At the PBE level, NiBrI [#160] (+3% isotropic strain within the (0001) plane) shows a total magnetic moment per atom of 0.0 Bohr magnetons per atom.
At the PBEsol level, AlBN2 [P3m1] shows an enthalpy of formation of -1.1 eV atom⁻¹.
According to PET-OMAD-S+D3(BJ) (machine-learned potential), CuAu-I-type GaAs0.5Sb0.5 has a bulk modulus K of 62 GPa.
At the HSE06 level, a two-dimensional (2D) nanosheet of BiSbSe3 (remark: doubtful) shows an E_vac − E_CBM of 4.8 eV.
According to PBE, the scandium indium nitride Sc2InN3 [#164] has an E_rel (reference: C2/m ordering, 50% unlike pairs) of -10.26 meV/atom.
According to SevenNet-l3i5 (machine-learned potential), the magnesium zinc telluride MgZn2Te3 [#44] has an atomic volume of 31 A^3/atom.
At the LDA level, tetragonal strontium magnesium tungstate (remark: without LO-TO splitting) shows a maximum zone-center phonon frequency (no LO-TO splitting) of 867 1/cm. In the lab, it shows a highest zone-centre phonon of 857 cm⁻¹ (powder, Raman).
According to LDA, a two-dimensional (2D) nanosheet of PbHfNP (remark: doubtful) has an electron work function of 5.0 eV.
At the PBE level, the potassium lanthanum tin oxide KLaSn2O6 [#38] (at 4 GPa) shows an a of 8.199 Å, a lattice parameter b of 5.742 Å, a lattice constant c of 5.742 Å, a density of 6.283 g/cm³, a mean distance to the closest neighbouring atom of 2.191 Å and an average distance from the Sn site to its 6 nearest neighbors of 2.052 Å.
At the r²SCAN+D3(BJ) level, SiH [#164] (-3% isotropic strain within the (0001) plane) shows a strain-induced change in total energy of 14.41 meV/atom and a mean in-plane stress σ∥ (positive = tensile) of -4.871 GPa.
According to PBEsol, the niobium titanium nitride Nb2TiN3 [#139] (fixed Hf2TiN3 cell) has a c-axis resistivity–mean free path product of 7.196 10⁻¹⁶ Ω m².
According to MACE-MPA-0 (machine-learned potential), the indium aluminum oxide InAlO3 [#8] ((001)-plane biaxial strain: -3%, cell clamped out of plane) has a strain-induced change in total energy of 16.11 meV/atom and a mean in-plane stress σ∥ (positive = tensile) of -7.399 GPa.
At the PBEsol level, the copper indium fluoride CuInF4 [#12] (remark: without LO-TO splitting) shows a maximum zone-center phonon frequency (no LO-TO splitting) of 462 1/cm.
At the PBEsol level, intermetallic FeCo2Sn3 [#65] (ε_[100] = +0.5%, uniaxial) shows a longest Fe–neighbour distance in the first coordination sphere of 2.640 Å and a mean strain normal to the load axis of -0.129 %.
At the MS2 level, Hf8C3N3 [#8] (Cm chemical order, 50% hetero-pairs) shows a theoretical bandgap of 0.0 eV.
At the PET-OMAD-S (machine-learned potential) level, the iridium platinum silicide IrPtSi2 [#11] (-0.75% isotropic strain within the (001) plane) shows a strain-induced change in total energy of 1.711 meV/atom and a mean in-plane stress σ∥ (positive = tensile) of -2.581 GPa.